Computed values

## YSc2N3 (space group P-3m1), at 3 GPa
PBE results
cell length a: 3.269 Å
length of lattice vector c: 16.01 Å
crystal density: 4.949 g/cc
average nearest-neighbour interatomic distance: 2.296 Å
shortest Y nearest-neighbour distance: 2.376 Å
d_max from Y to its first coordination shell: 2.377 Å

## FeNiB2 (space group Pmc21)
PBEsol results
cell length a: 3.039 Å
cell length b: 3.901 Å
length of lattice vector c: 5.179 Å
crystal density: 7.364 g/cc
average nearest-neighbour interatomic distance: 1.950 Å
shortest Ni nearest-neighbour distance: 2.070 Å

## WP (tungsten monophosphide) (space group P-6m2), +2% uniaxial strain along [11-20]
PBE results
cell length a: 3.250 Å
length of lattice vector c: 3.197 Å
crystal density: 12.04 g/cc
average nearest-neighbour interatomic distance: 2.467 Å
shortest W nearest-neighbour distance: 2.467 Å
d_max from W to its first coordination shell: 2.478 Å
expt.: unstrained WP (MnP-type, Pnma): density 12.3 g/cm³

## Ga6PAs5 (space group Cm), -2.25% biaxial strain in the (001) plane
PBE results
cell length a: 6.830 Å
cell length b: 11.83 Å
length of lattice vector c: 7.030 Å
crystal density: 5.091 g/cc
average nearest-neighbour interatomic distance: 2.414 Å
shortest Ga nearest-neighbour distance: 2.368 Å

## Ti3SeS2 (space group Cm), -1.6% uniaxial strain along [100]
PBEsol results
cell length a: 8.487 Å
cell length b: 3.292 Å
length of lattice vector c: 6.519 Å
crystal density: 5.327 g/cc
average nearest-neighbour interatomic distance: 2.447 Å
shortest S nearest-neighbour distance: 2.427 Å

## Cs2TeI6 (cesium hexaiodotellurate(IV)) (space group Fm-3m)
PBEsol results
cell length a: 11.60 Å
crystal density: 4.917 g/cc
average nearest-neighbour interatomic distance: 3.193 Å
expt.: a = 11.691 Å (single crystal, 293 K, single-crystal X-ray diffraction), density 4.7 g/cm³ (cubic)

## 2H-copper indium oxide (space group P6_3/mmc), +2% uniaxial strain along [0001]
PBEsol results
cell length a: 3.284 Å
length of lattice vector c: 11.77 Å
crystal density: 6.358 g/cc
average nearest-neighbour interatomic distance: 1.931 Å
shortest O nearest-neighbour distance: 1.845 Å
d_max from O to its first coordination shell: 1.845 Å

## ordered ScIn0.5Ga0.5O3 (space group P-6m2), at 1.5 GPa
PBEsol results
cell length a: 3.394 Å
length of lattice vector c: 11.82 Å
crystal density: 5.215 g/cc
average nearest-neighbour interatomic distance: 2.023 Å
shortest O nearest-neighbour distance: 1.905 Å
d_max from O to its first coordination shell: 2.176 Å

## β′-AgZn (space group Pm-3m)
r2SCAN results
cell length a: 3.142 Å
crystal density: 9.275 g/cc
average nearest-neighbour interatomic distance: 2.721 Å
shortest Zn nearest-neighbour distance: 2.721 Å
d_max from Zn to its first coordination shell: 2.721 Å
expt.: a = 3.162 Å (CsCl type (B2))

## TiSn2S6, 2D sheet
PBEsol results
cell length a: 3.551 Å
cell length b: 18.70 Å
average nearest-neighbour interatomic distance: 2.490 Å
thickness d from the bottommost to the topmost atom: 2.961 Å

## Cu2InGaS4 (space group I-4)
PBEsol results
cell length a: 5.394 Å
length of lattice vector c: 10.82 Å
crystal density: 4.640 g/cc
average nearest-neighbour interatomic distance: 2.309 Å

## ZrSnSe2Te2 (space group P2/m)
PBE+D3(BJ) results
remark: doubtful
cell length a: 6.754 Å
lattice angle β of the conventional cell: 109.3 deg

## α-quartz silicon(IV) oxide (space group P3_121), -2% biaxial strain in the (0001) plane
PBE results
cell length a: 4.929 Å
length of lattice vector c: 5.539 Å
crystal density: 2.568 g/cc
average nearest-neighbour interatomic distance: 1.624 Å
shortest O nearest-neighbour distance: 1.624 Å
d_max from O to its first coordination shell: 1.629 Å
expt.: unstrained SiO2 (alpha quartz, P3121): a = 4.913, c = 5.405 Å (298 K, X-ray powder diffraction); unstrained SiO2 (β-quartz (low-temperature form, trigonal), P3121): density 2.65 g/cm³ (293 K)

## FeCo2NiB4 (space group Pm), at 4 GPa
PBE results
cell length a: 3.918 Å
cell length b: 3.039 Å
length of lattice vector c: 5.185 Å
crystal density: 7.414 g/cc
average nearest-neighbour interatomic distance: 1.952 Å
shortest Fe nearest-neighbour distance: 2.078 Å

## MnTe (space group P63/mmc)
PBEsol results
cell length a: 3.971 Å
crystal density: 7.173 g/cc
average nearest-neighbour interatomic distance: 2.766 Å
shortest Mn nearest-neighbour distance: 2.766 Å
expt.: a = 4.13, c = 6.672 Å (α, NiAs type, 175 K); MnTe (hexagonal, P63/mmc): density 6 g/cm³ (298 K)

## Sc6GaC2Bi (space group P4/mmm), +1% uniaxial strain along [001]
PBEsol results
cell length a: 4.469 Å
length of lattice vector c: 9.016 Å
crystal density: 5.280 g/cc
average nearest-neighbour interatomic distance: 2.419 Å
shortest Sc nearest-neighbour distance: 2.237 Å
d_max from Sc to its first coordination shell: 2.258 Å